Formula & Symmetry & Case & Functional & Bulk modulus B$_0$ [GPa] & experimental value \\
\hline
SnSe & Pnma & on the lattice of SnS & rVV10 & 51 & unstrained SnSe (Pnma): bulk modulus 31 GPa (isothermal) \\
ZrTaCl6 & Fm-3m & - & PBE & 58 & - \\
ordered Sc$_{0.5}$In$_{0.5}$N & R$\bar{3}$m & - & LDA & 210 & - \\
Pb2 Pd2 Sc1 Ta1 & R3m & - & PET-OMat-S (machine-learned potential) & 107 & - \\
ruthenium diselenide & P6$_3$/mmc & - & PBE+D3(BJ) & 55 & - \\
Cu2AlGaO4 & P-3m1 & - & PBE & 159 & - \\
In2 S2 Te1 & I4$_1$md & - & SevenNet-0 (machine-learned potential) & 14 & - \\
tantalum disulfide & P$\bar{3}$m1 & keeping the HfS$_2$ lattice & PBE+D3(BJ) & 21 & - \\
Ca6 O2 Pb1 Sn1 & Fm$\bar{3}$m & - & SevenNet-0 (machine-learned potential) & 49 & - \\
Mo1 S1 Se1 & P3m1 & - & rev-vdW-DF2 & 50 & - \\
InGaAlSb3 & P3m1 & - & PET-OMat-S (machine-learned potential) & 42 & - \\
Pt3Au & Pm-3m & on the lattice of Fe3Au & EAM (force field) & 559 & - \\
Mg1 Se2 Te3 Zn4 & I$\bar{4}$m2 & - & PET-MAD-S 1.6 (machine-learned potential) & 49 & - \\
Al1 Fe1 La2 O6 & P4/mmm & - & SevenNet-0 (machine-learned potential) & 177 & - \\
Ag1 Ca4 Cd1 Li2 & R$\bar{3}$m & - & PBE & 27 & - \\
Al1 Mo2 Re2 Zn1 & Cm & - & PET-OMAD-S (machine-learned potential) & 218 & - \\